First-principles data

trigonal Eu2HIF2 (P3m1); DFT (r2SCAN); formation energy: -2.66 eV/atom
NbMnB (Cmcm); DFT (r2SCAN); formation energy: -0.48 eV/atom
CdPb<sub>3</sub>O<sub>4</sub>Br<sub>2</sub> (I-4m2, No. 119); r²SCAN+rVV10; formation energy: -1.06 eV/atom
Pt<sub>3</sub>SbSe<sub>5</sub> (R3, No. 146); DFT (r2SCAN); formation energy: -0.42 eV/atom
SnSrK<sub>2</sub>I<sub>6</sub> (P2/m, No. 10); DFT (r2SCAN); formation energy: -1.35 eV/atom
ordered BeSe<sub>0.5</sub>S<sub>0.5</sub> (I-42d, No. 122); HSEsol; formation energy: -1.08 eV/atom
NaV7O8 (Fmm2); DFT (r2SCAN); formation energy: -2.27 eV/atom
WMnHgBr<sub>7</sub> (C2/m, No. 12); r²SCAN+U+rVV10; formation energy: -0.76 eV/atom
ordered Cs<sub>0.5</sub>Na<sub>0.5</sub>RuO<sub>3</sub> (C2/m, No. 12); r²SCAN+rVV10; formation energy: -1.41 eV/atom
Sc2Ti3CuSn3 (P63/mcm); DFT (PBE); formation energy: -0.39 eV/atom
CdAs<sub>2</sub>Te<sub>2</sub> (C222<sub>1</sub>, No. 20); DFT (r2SCAN); formation energy: -0.10 eV/atom
EuI<sub>2</sub> (P2<sub>1</sub>/c, No. 14); r²SCAN+rVV10; formation energy: -1.85 eV/atom [experimental value: formation enthalpy -574.6 kJ/mol (298 K, Knudsen effusion)]